Q: What does PBEsol give for V₅Pb in Cmmm (remark: without LO-TO splitting)?
A: The highest zone-center phonon is 321 cm-1.

Task: estimate the PBEsol result for cubic CaSiO3 perovskite in Pm-3m (+2% uniaxial strain along [001], other dimensions held) (remark: without LO-TO splitting).
Answer: highest zone-center phonon 726 cm-1

Q: What does SOGGA give for CsZnBiBr6 in P312 (on the lattice of CsCdBiBr6) (remark: without LO-TO splitting)?
A: The highest zone-center phonon is 166 cm-1.

Q: What does PBEsol give for LaYO₃ in P-3m1 (remark: without LO-TO splitting)?
A: The highest zone-center phonon is 544 cm-1.

Task: estimate the SOGGA result for rock-salt ScN in Fm-3m (+4.5% uniaxial strain along [111]) (remark: without LO-TO splitting).
Answer: highest zone-center phonon 293 cm-1
When ScN (Fm-3m) is measured, the highest zone-centre phonon is 340.7 cm⁻¹ (film, spectroscopic ellipsometry).

Task: estimate the r2SCAN result for chalcopyrite MgSiAs₂ (remark: without LO-TO splitting).
Answer: highest zone-center phonon 393 cm-1

Task: estimate the SevenNet-0 (machine-learned potential) result for ordered AlSb₀.₆As₀.₄ in Cm (+2.25% biaxial strain in the (001) plane, other dimensions held) (remark: without LO-TO splitting).
Answer: highest zone-center phonon 297 cm-1

Task: estimate the PBEsol result for Ti2TaAl3 in P-3m1 (remark: without LO-TO splitting).
Answer: highest zone-center phonon 344 cm-1

Q: What does r2SCAN give for Cd₂Hg₂SeS₃ in C2 (remark: without LO-TO splitting)?
A: The highest zone-center phonon is 276 cm-1.

Task: estimate the PBEsol result for Mg₂CdZnO₄ in P-4m2 (+1% uniaxial strain along [001]) (remark: without LO-TO splitting).
Answer: highest zone-center phonon 609 cm-1

Q: What does PBEsol give for MgSc₂In in Fm-3m (remark: without LO-TO splitting)?
A: The highest zone-center phonon is 257 cm-1.

Q: What does optB88-vdW give for BaTaN₂ in R-3m (remark: without LO-TO splitting)?
A: The highest zone-center phonon is 539 cm-1.

Q: What does r2SCAN give for CdCo₂P₂ in I4/mmm (+0.75% biaxial strain in the (100) plane) (remark: without LO-TO splitting)?
A: The highest zone-center phonon is 445 cm-1.

Q: What does PBEsol give for Ba₂LuAsO₆ in Fm-3m (remark: without LO-TO splitting)?
A: The highest zone-center phonon is 731 cm-1.

Task: estimate the PBEsol result for MnRhPtIn in F-43m (remark: without LO-TO splitting).
Answer: highest zone-center phonon 202 cm-1

Q: What does PBEsol give for Ni₂SnSb in R-3m (on the lattice of Au2SnSb) (remark: without LO-TO splitting)?
A: The highest zone-center phonon is 247 cm-1.

Q: What does LDA give for h-BN (+1.5% uniaxial strain along [1-100]) (remark: without LO-TO splitting)?
A: The highest zone-center phonon is 1369 cm-1.
Experiment gives unstrained BN (hexagonal, AA' stacking, P63/mmc) a highest zone-centre phonon of 1366 cm⁻¹ (Raman spectroscopy).

Q: What does PBEsol give for InSb-I (+4.5% biaxial strain in the (111) plane) (remark: without LO-TO splitting)?
A: The highest zone-center phonon is 164 cm-1.
Experiment gives unstrained InSb (zinc blende, F-43m) a highest zone-centre phonon of 180 cm⁻¹ (Raman spectroscopy).

Q: What does PET-MAD-S 1.6 (machine-learned potential) give for MgZr₂Cu in P4mm (remark: without LO-TO splitting)?
A: The highest zone-center phonon is 231 cm-1.

Q: What does HSE06+D3(BJ) give for AgBrCl in P2₁/m (-1% uniaxial strain along [010]) (remark: without LO-TO splitting)?
A: The highest zone-center phonon is 248 cm-1.

Task: estimate the PET-OMAD-S (machine-learned potential) result for Na₂CaHfTe₄ in P2/m (-2.4% biaxial strain in the (001) plane, other dimensions held) (remark: without LO-TO splitting).
Answer: highest zone-center phonon 217 cm-1

Q: What does r2SCAN+rVV10 give for ordered CdS₀.₅Te₀.₅ in Pmn2₁ (remark: without LO-TO splitting)?
A: The highest zone-center phonon is 273 cm-1.

Q: What does PET-OMAD-S (machine-learned potential) give for ZrCuIn in P6₃/mmc (remark: without LO-TO splitting)?
A: The highest zone-center phonon is 211 cm-1.

Task: estimate the r2SCAN result for Nb₅Ga in Cmmm (remark: without LO-TO splitting).
Answer: highest zone-center phonon 241 cm-1